formula  symmetry  system  method  remark  result  measured
ordered Pt₃Ge₁.₅Si₀.₅  #12  Pd incorporated on the Pt sublattice (PdPt) (next to 3 Ge, 5 Pt and 2 Si), 1/18 substitution  PBEsol  -  density of states within about 0.4 eV of the Fermi level 0.350 states/eV per atom  -
GaLuB₂O₅N  #1  dopants on nearby sites  HSE06  -  lattice constant a 4.756 Å; lattice constant b 4.776 Å; lattice constant c 10.70 Å; shortest distance between the two N atoms 2.426 Å  -
ordered Ag₃PTe₃.₅S₀.₅  #6  -  r²SCAN  -  formation energy -0.03 eV per atom  -
Sr₂SeBr₂  #166  -  HLE17  -  electron effective mass 0.85 electron masses  -
Mo₂Zr₂C₃  #2  B incorporated on the C sublattice (BC) (next to 3 Mo and 3 Zr), 1/15 substitution  HSE06  -  substitution energy 0.34 eV  -
NiCo₃Ru₂  #156  -  PBEsol  -  lowest optical phonon at the zone centre (negative if imaginary) 84.64 cm⁻¹  -
AuIr₃Y₂Si₄  #21  As incorporated on the Si sublattice (AsSi) (site 2 of 3), 1/12 substitution  PBEsol  -  density of states within about 0.4 eV of the Fermi level 0.510 states/eV per atom  -
ordered Ga₀.₅Al₀.₅BP₂  #6  neutral P-site vacancy (VP) (site 2 of 4), supercell of 64 atoms  HSE06  -  calculated widest gap near the Fermi level 0.438 eV; calculated gap between filled and empty levels 0.022 eV; net spin moment of the cell 1 μB; largest spin moment on one atom 0.197 μB  -
moissanite-6H (SiC)  -  Ge incorporated on the C sublattice (GeC) (site 3 of 3), 1/24 substitution  AM05  -  calculated gap between filled and empty levels 0.163 eV  -
ZrNbRuC  P-6m2  W substituting for Nb, 1 in 8  PBEsol  -  substitution energy 0.72 eV  -
Ca3SnSe4  Cmmm  neutral O interstitial, 32-atom cell  HSE06  -  calculated widest gap near the Fermi level 1.952 eV; calculated gap between filled and empty levels 1.952 eV  -
Zn₃BeSeTe₃  #8  -  r²SCAN  -  hole mass (harmonic mean over directions) 0.350 m_e  -
Sc5HfZn6  -  (010) film, about 14 Å thick ({110} on the underlying cubic axes)  HSE06  -  density of states within about 0.2 eV of the Fermi level 0.710 states/eV per atom  -
BiSn₄Te₅  #87  (110) surface plane, 7.0 Å thick  HSE06  -  density of states within about 0.2 eV of the Fermi level 0.302 states/eV per atom  -
Mg₃BN₃  #176  (0001) surface plane, 8.9 Å thick  PBEsol  -  surface energy 0.78 J/m²  -
Sn₂Pd₄Ca  #140  (101) surface plane, 14.5 Å thick  r²SCAN  -  surface energy 1.16 J/m²  -
SnGe₅S₄Se₈  -  2D sheet  WC  -  ionization energy 5.70 eV  -
BaNCOI  #62  -  MACE-MPA-0 (machine-learned potential)  -  volume 25.6 Å³ per atom  volume 23.53 Å³/atom (298 K, diffraction)
Co₂Ge₃O₈  #12  -  HSE06  -  formation energy -1.65 eV per atom  -
Cu₄Ag₅  #139  -  PBEsol  -  bulk modulus 134 GPa  -
W2N3  Cm  neutral W interstitial, 30-atom cell  vdW-DF-cx  doubtful: the average over energy may be far from the value at the Fermi level itself, and can even change the other way  density of states within about 0.4 eV of the Fermi level 0.235 states/eV per atom  -
InZn₂PN₄  #31  Fe incorporated on the Zn sublattice (FeZn), 1/8 substitution  HSE06  -  calculated widest gap near the Fermi level 2.019 eV; calculated gap between filled and empty levels 2.019 eV; net spin moment of the cell 4 μB; largest spin moment on one atom 3.403 μB  -
YSeF  #194  Te incorporated on the Se sublattice (TeSe), 1/18 substitution  r²SCAN  -  lattice constant a 3.985 Å; lattice constant c 8.057 Å; mean distance from the doped site to its 12 nearest neighbours 3.113 Å; change in volume per atom 0.946 %  -
VAl5  -  (10-10) film, about 13 Å thick ({11-20} on the underlying hexagonal axes)  PBEsol  -  density of states within about 0.2 eV of the Fermi level 0.514 states/eV per atom; spin polarisation near the Fermi level -9.22 %; largest spin moment on one atom 2.074 μB  -